1. rhombohedral GeHgSe<sub>2</sub> [R3m], on the lattice of SnHgSe2: TASK calculated band gap 0.65 eV
2. Al7P2AsSb4 [R3m]: r²SCAN0 calculated band gap 1.93 eV
3. HfZrPtS6 [P3m1], +2.25% biaxial strain in the (0001) plane: HSE06+D3(BJ) calculated band gap 1.05 eV
4. HP-bismuth oxide [P31c]: LDA calculated band gap 1.63 eV [experiment: Bi2O3 (α, P21/c): band gap 2.84 eV (powder)]
5. orthorhombic In<sub>2</sub>AlAs<sub>2</sub>Bi [Imm2], on the lattice of In2AlAs2Sb: PBEsol calculated band gap 0.00 eV
6. tetragonal TlNa<sub>2</sub>SbSe<sub>4</sub> [I-42m], on the lattice of Na2TlPSe4: DD-RSH-CAM calculated band gap 2.69 eV
7. orthorhombic MnPdSrSi<sub>2</sub> [F222]: PBEsol+DMFT calculated band gap 0.00 eV
8. La2Y4SnSiC2 [I4/mmm]: WC calculated band gap 0.00 eV
9. orthorhombic MoWTa [Amm2]: PBEsol calculated band gap 0.00 eV
10. orthorhombic ordered HgS<sub>0.5</sub>Se<sub>0.5</sub> [Pmn2<sub>1</sub>], on the lattice of Cd2SSe: mTASK (remark: doubtful: so small a gap may close between the k-points) calculated band gap 0.06 eV
11. Ge5Si3 [Pm], +1.2% biaxial strain in the (001) plane: Hartree-Fock calculated band gap 5.84 eV
12. cubic GaAgFr<sub>2</sub>F<sub>6</sub> [Fm-3m]: optB86b-vdW calculated band gap 2.55 eV
13. rhombohedral ZnPb<sub>3</sub>Se<sub>2</sub>Te<sub>2</sub> [R-3m], on the lattice of Pb3CdSe2Te2: HSE06 calculated band gap 0.60 eV
14. TiTaNb2Ge2 [P4mm]: PBEsol+DMFT calculated band gap 0.00 eV
15. tetragonal PtCu<sub>2</sub>Nb [P4/mmm], on the lattice of NbRu2Pt: rev-vdW-DF2 calculated band gap 0.00 eV
16. hexagonal InPd<sub>2</sub>Sr [P6<sub>3</sub>/mmc], +1% uniaxial strain along [11-20]: WC calculated band gap 0.00 eV
17. rhombohedral Au<sub>3</sub>Pt<sub>2</sub> [R-3m]: optB86b-vdW calculated band gap 0.00 eV
18. trigonal V<sub>2</sub>TiTa<sub>2</sub>N<sub>5</sub> [P3m1]: PBEsol calculated band gap 0.00 eV
19. Ga5P3As2 [Imm2], on the lattice of In5P3As2: HISS calculated band gap 0.51 eV [experiment: unstrained GaAs0.4P0.6 (alloy, F-43m): band gap 2.1 eV (300 K)]
20. rhombohedral ordered Ga<sub>0.25</sub>Al<sub>0.75</sub>N [R3m], at 12 GPa: HSE06 calculated band gap 4.18 eV [experiment: Ga0.25Al0.75N (alloy, wurtzite, P63mc): band gap 5.25 eV (film, 300 K, deep-UV photoluminescence)]
21. orthorhombic GaTi<sub>5</sub> [Cmmm]: HSE06 calculated band gap 0.00 eV
22. trigonal PbGe<sub>3</sub>Si<sub>8</sub> [P3m1]: HSE06 calculated band gap 0.00 eV
23. monoclinic ThLi<sub>2</sub>GeSe<sub>4</sub> [P2/m], on the lattice of Li2ThSnSe4: r²SCAN+SOC calculated band gap 1.67 eV
24. orthorhombic Ga<sub>2</sub>Al<sub>2</sub>As<sub>3</sub>Bi [Cmm2]: r²SCANh calculated band gap 0.86 eV
25. hexagonal Co<sub>2</sub>Cr [P6<sub>3</sub>/mmc]: HSE06 calculated band gap 0.00 eV
26. monoclinic ordered TlGaS<sub>1.5</sub>Se<sub>0.5</sub> [Cm]: rVV10 calculated band gap 1.37 eV
27. cubic IrRh<sub>3</sub> [Pm-3m]: HSE06 calculated band gap 0.00 eV
28. monoclinic GaInOSe<sub>2</sub> [Cc]: DSH calculated band gap 3.09 eV
29. TiAg4Al [Cmmm]: HSE06 calculated band gap 0.00 eV
30. WC-type niobium nitride [P-6m2], +4.5% shear strain between [11-20] and [1-100]: PBEsol+DMFT calculated band gap 0.00 eV [experiment: unstrained NbN (Fm-3m): band gap 0 eV (a metal, no gap)]
31. moissanite-6H (silicon carbide), at 5 GPa: GLLB-SC calculated band gap 3.37 eV [experiment: SiC (6H, P63mc) at ambient pressure: band gap 2.86 eV (298 K, indirect)]
32. tetragonal AlB<sub>3</sub>N<sub>4</sub> [P-4m2], at 3 GPa: HSE06 calculated band gap 4.75 eV